First-principles data

Calculations on GeInSbTe4 [No. 8] with LDA yield an electronic density of states near the Fermi level (within about 0.4 eV) of 0.260 states/eV per atom.

With PBEsol, we obtain for intermetallic Ni6Cu2SnPb11 [No. 6] a formation energy of 0.10 eV/atom.

Calculations on La2OSeF2 [R-3m] with r²SCAN yield a formation energy of -3.81 eV/atom.

With MACE-MPA-0 (machine-learned potential), we obtain for body-centered cubic V a volume per atom of 13.2 Å3/atom. Experiment gives it a volume of 13.85 Å³/atom (diffraction).

Calculations on brannerite-type V2ZnO6 (+3% isotropic strain within the (010) plane) with MS1 yield a calculated electronic band gap of 2.62 eV. In experiments on unstrained V2ZnO6 (C2/m), the band gap is 2.09 eV (powder, diffuse reflectance).

With GW (G0W0 from r2SCAN), we obtain for scheelite-type WBaO4 [No. 88] (-3.6% axial strain along [001] at fixed cross-section) a calculated direct gap Eg,dir of 7.185 eV.

With PBEsol, we obtain for GePtO4 [No. 109] an electron effective mass m* of 0.44 m₀.

Calculations on the manganese cobalt germanide MnCo2Ge [No. 225] (+1.5% isotropic strain within the (001) plane) with PBEsol+SOC yield a net spin moment of 1.25 Bohr magnetons per atom. When unstrained MnCo2Ge (L21, Fm-3m) is measured, the saturation moment per atom is 1.28 μB (spontaneous magnetisation at 4.2 or 5 K).

With r²SCAN, we obtain for intermetallic TiNbRh6In4 [No. 65] a volume per atom of 16.3 Å3/atom.

With PBEsol+SOC, we obtain for intermetallic Mn3FeNi4 [No. 123] an electronic density of states near the Fermi level (within about 0.2 eV) of 0.797 states/eV per atom, a largest local spin magnetic moment μ_spin of 3.392 μ_B and a maximum absolute m_orb over all atomic sites of 0.061 μ_B.

With r²SCAN, we obtain for perovskite BiSrO3 a volume per atom of 15.6 Å3/atom. As measured, it has a volume of 15.38 Å³/atom (diffraction).

Calculations on cubic VSrO3 with PBEsol (remark: doubtful) yield a largest local spin magnetic moment μ_spin of 0.254 μ_B.

Calculations on TaYN2O [No. 99] with SevenNet-l3i5+D3(BJ) (machine-learned potential) yield an elastic stiffness coefficient c11 of 169.6 GPa, an elastic stiffness coefficient c12 of 85.98 GPa, an elastic stiffness coefficient c13 of 70.84 GPa, an elastic stiffness coefficient c33 of 80.73 GPa and an elastic stiffness coefficient c44 of -94.08 GPa.

Calculations on intermetallic Ta5Cu3 [No. 123] with r²SCAN yield a ρ of 14.47 g/cc, a nearest-neighbor distance averaged over all atoms of 2.764 Å, a lattice parameter a of 2.775 Å, a length of lattice vector c of 16.32 Å and an average distance from the Ta site to its first coordination shell of 2.915 Å.

With r²SCAN, we obtain for TiCr2AlC2 [P63/mmc] an elastic stiffness coefficient c13 of 75.33 GPa, an elastic stiffness coefficient c33 of 329.0 GPa, an elastic stiffness coefficient c44 of 113.5 GPa, a largest local spin magnetic moment μ_spin of 1.802 μ_B, a VRH Poisson's ratio of 0.199 and a polycrystalline longitudinal sound velocity of 7.915 km s⁻¹.

Calculations on Mo2Ti2C3N [No. 166] with HSE06 yield an electronic density of states near the Fermi level (within about 0.2 eV) of 0.241 states/eV per atom.

With AM05, we obtain for CrGa [Pm-3m] (-1.6% uniaxial strain along [111]) a calculated electronic band gap of 0.00 eV.

With rSCAN, we obtain for CsBH2F2 [No. 115] (ordered Pmm2 structure with 67% unlike-atom pairs) (remark: doubtful: it includes the strain energy of another functional's geometry) an E − E(Imm2 ordering) of 4.235 meV per atom.

With r²SCAN, we obtain for intermetallic W6PtAl [No. 200] a formation energy of -0.05 eV/atom.

With PET-OMat-S (machine-learned potential), we obtain for intermetallic Ru2Ni3PtAl6 [No. 123] a formation energy of -0.72 eV/atom.

Calculations on Zr7Ni6 [R-3m] with r²SCAN yield a volume per atom of 16.4 Å3/atom.

With MS1, we obtain for the nickel tin antimonide Ni2SnSb [No. 187] (+0.75% isotropic strain within the (11-20) plane) a volume per atom of 16.8 Å3/atom.

With PBEsol, we obtain for In2Si2O7 [C2/m] (+1% uniaxial strain along [001]) a lattice parameter a of 6.617 Å, a unit cell dimension b of 8.622 Å, a length of lattice vector c of 4.779 Å, a ρ of 4.967 g/cc, a nearest-neighbor distance averaged over all atoms of 1.725 Å and a minimum distance from Si to its nearest neighbors of 1.621 Å. As measured, In2Si2O7 (C2/m) has a = 6.626, b = 8.604, c = 4.707 Å (single crystal, 300 K, single-crystal X-ray diffraction, on the paper's own axes). As measured, unstrained In2Si2O7 (C2/m) has a density of 5112 kg/m³.

Calculations on CuGaTe2 [I4/mcm] with PBEsol yield a volume per atom of 22.4 Å3/atom.

Calculations on Na2BeGeO4 [No. 82] (with the lattice vectors of BeAg2GeO4) with SevenNet-0 (machine-learned potential) yield a G_Hill of 40.24 GPa, a Hill Young's modulus EH of 101.4 GPa, an elastic stiffness coefficient c11 of 135.8 GPa, an elastic stiffness coefficient c12 of 36.36 GPa, an elastic stiffness coefficient c13 of 54.52 GPa and an elastic stiffness coefficient c33 of 81.17 GPa.

With PBEsol, we obtain for ZnLi2Br2I2 [No. 1] a lowest ω_opt(Γ) (< 0 if imaginary) of 44.72 cm⁻¹, a mean electronic dielectric constant ε∞ of 3.550 and a n∞ (orientational average) of 1.884.

Calculations on intermetallic WPt5 [No. 123] with vdW-DF3-opt1 yield a calculated electronic band gap of 0.00 eV.

Calculations on the lead tin sulfide PbSn2S3 [No. 164] with PBEsol yield a lowest ω_opt(Γ) (< 0 if imaginary) of 44.93 cm⁻¹.

With PBEsol, we obtain for As2SnTeSe4 [P1] a ρ of 4.982 g/cc, a nearest-neighbor distance averaged over all atoms of 2.481 Å, a lattice parameter a of 6.312 Å, a unit cell dimension b of 6.710 Å, a length of lattice vector c of 6.840 Å and an average of the 3 shortest interatomic distances from the As site of 2.517 Å.

With PBEsol, we obtain for intermetallic Mg2Co3Ga [No. 166] a formation energy of -0.13 eV/atom.

With PBEsol, we obtain for Ca3YTe4 [Cmmm] a formation energy of -1.58 eV/atom.

With revPBE0, we obtain for ordered Si0.75Ge0.25S2 [No. 121] a calculated electronic band gap of 3.15 eV.